{"compound": "Cu₄SrAs₂", "space_group": "R3̄m, #166", "experiment": "volume = 17.08 Å³/atom (diffraction)", "method": "DFT (r2SCAN)", "volume [Å³ per atom]": 16.8}
{"compound": "orthorhombic SnAg₃", "experiment": "formation enthalpy = -18.8 kJ/mol (extrapolated from measurements at 327 to 427 K, at 298 K, by electromotive force measurements)", "method": "DFT (r2SCAN)", "energy of formation [eV per atom]": 0.02}
{"compound": "GaFe₄Mn(011) surface", "space_group": "P1̄, #2", "method": "DFT (r2SCAN)", "work function [eV]": 4.17}
{"compound": "Ti₃GeN₂", "space_group": "P6₃/mmc, #194", "method": "DFT (r2SCAN)", "shear modulus [GPa]": 125, "Young's modulus [GPa]": 312}
{"compound": "BiAl₂Sb", "space_group": "I4̄2d, #122", "method": "r2SCAN+rVV10", "remark": "with spin-orbit coupling", "energy above competing phases [meV/atom]": 34}
{"compound": "TaTi₂O₆", "space_group": "C2/m, #12", "method": "r2SCAN+U", "shear modulus [GPa]": 137, "Young's modulus [GPa]": 347}
{"compound": "Ag₈MoGe₇Si₈P₂₄", "space_group": "Cm, #8", "method": "DFT (r2SCAN)", "density [g/cm³]": 4.19, "energy above competing phases [meV/atom]": 65, "cohesive energy [eV/atom]": 3.71, "states at Fermi level [per eV per atom]": 0.10}
{"compound": "InNaTe₂", "space_group": "I4/mcm, #140", "experiment": "volume = 31.53 Å³/atom (diffraction)", "method": "DFT (r2SCAN)", "volume [Å³ per atom]": 31.8}
{"compound": "Na2Ge3P3", "space_group": "C2/m", "method": "DFT (r2SCAN)", "density [g/cm³]": 3.29, "energy above competing phases [meV/atom]": -20, "cohesive energy [eV/atom]": 3.32}
{"compound": "IrSbS", "space_group": "Pca21", "method": "r2SCAN+rVV10", "shear modulus [GPa]": 100, "Young's modulus [GPa]": 248}
{"compound": "Sn₂InNa", "space_group": "P2₁2₁2₁, #19", "method": "DFT (r2SCAN)", "shear modulus [GPa]": 20, "Young's modulus [GPa]": 51}
{"compound": "WMg₃N₄", "space_group": "Pmn2₁, #31", "method": "derived from HSE06, and from the study of self-trapping (r2SCAN, with the carrier's self-interaction removed), with any spin-orbit correction", "theoretical band gap, with any spin-orbit shift, less the depth of the self-trapped hole's level [eV]": 4.20}
{"compound": "GaLaSe₂", "space_group": "P2₁/m, #11", "method": "hybrid DFT (HSE06)", "theoretical least direct gap [eV]": 1.28, "theoretical band gap with spin-orbit coupling [eV]": 0.42}
{"compound": "Dy₂O₂CN₂", "space_group": "P3̄m1, #164", "method": "r2SCAN+rVV10", "shear modulus [GPa]": 22, "Young's modulus [GPa]": 61}
{"compound": "AlW₂", "space_group": "I4/mcm, #140", "method": "DFT (r2SCAN)", "volume [Å³ per atom]": 15.3}
{"compound": "Ni₇Y₃B₂", "space_group": "P6₃/mmc, #194", "method": "DFT (r2SCAN)", "shear modulus [GPa]": 73, "Young's modulus [GPa]": 188}
{"compound": "Ga₁₆Ge₇SiS₈", "space_group": "I4̄, #82", "method": "r2SCANh", "volume [Å³ per atom]": 21.9}
{"compound": "Ga₈CuAg₇Se₈S₈", "space_group": "P1, #1", "method": "DFT (r2SCAN)", "electronic permittivity by r2SCAN": 7.10}
{"compound": "Ca3Ir2O9", "space_group": "R-3c", "method": "DFT (r2SCAN)", "density [g/cm³]": 6.45, "energy above competing phases [meV/atom]": 150, "cohesive energy [eV/atom]": 5.04}
{"compound": "LiNbO3-type MgTiO3", "space_group": "R3c", "experiment": "MgTiO3 (geikielite, rhombohedral, R-3): formation enthalpy = -1573 kJ/mol (298 K)", "method": "r2SCAN+U", "energy of formation [eV per atom]": -3.23}
{"compound": "ZnSb₂", "space_group": "P4₃2₁2, #96", "method": "hybrid DFT (HSE06)", "theoretical least direct gap [eV]": 1.36, "theoretical band gap with spin-orbit coupling [eV]": 1.26, "density [g/cm³]": 5.43, "energy above competing phases [meV/atom]": 7}
{"compound": "Nb₂BaO₆", "space_group": "Pbam, #55", "experiment": "Nb2BaO6 (C2221): band gap = 3.77 eV (powder, diffuse reflectance)", "method": "hybrid DFT (HSE06)", "theoretical band gap [eV]": 4.08}
{"compound": "ReAgO₄", "space_group": "I4₁/a, #88", "system": "V_{O} (q = 0) center", "method": "hybrid DFT (HSE06)", "change of the net moment by a vacancy [μB]": 0.00}
{"compound": "AlMn₄V₃(310) surface", "space_group": "Im3̄m, #229", "method": "DFT (r2SCAN)", "surface energy [J/m²]": 2.26}
{"compound": "Ga₄FeTc₃", "space_group": "P4/mmm, #123", "method": "DFT (r2SCAN)", "bulk modulus [GPa]": 180}
{"compound": "Cu₄Sc₃Ge₄(121) surface", "space_group": "Immm, #71", "method": "DFT (r2SCAN)", "adsorption energy of whole CH4 in r2SCAN [eV]": -0.24}
{"compound": "Bi₂GeTe₄", "space_group": "R3̄m, #166", "experiment": "formation enthalpy = -114 kJ/mol, or -0.169 eV/atom", "method": "r2SCANh", "energy of formation [eV per atom]": -0.18}
{"compound": "Cu₂OsHf₃(102) surface", "space_group": "P4/mmm, #123", "method": "DFT (r2SCAN)", "surface energy [J/m²]": 2.15}
{"compound": "Zn₃Pt₄Ca₂", "space_group": "Cmce, #64", "method": "DFT (r2SCAN)", "shear modulus [GPa]": 41, "Young's modulus [GPa]": 110}
{"compound": "InCd₂CuSe₄", "space_group": "I4̄2m, #121", "method": "r2SCAN+rVV10", "volume [Å³ per atom]": 26.2}
{"compound": "Zn₂Ca", "space_group": "Imma, #74", "experiment": "formation enthalpy = -22.5 kcal/mol (298 K)", "method": "DFT (r2SCAN)", "energy of formation [eV per atom]": -0.32}
{"compound": "Al₂La₂Ge", "space_group": "Cmcm, #63", "method": "DFT (r2SCAN)", "density [g/cm³]": 5.19, "energy above competing phases [meV/atom]": 2, "cohesive energy [eV/atom]": 4.51, "states at Fermi level [per eV per atom]": 0.40}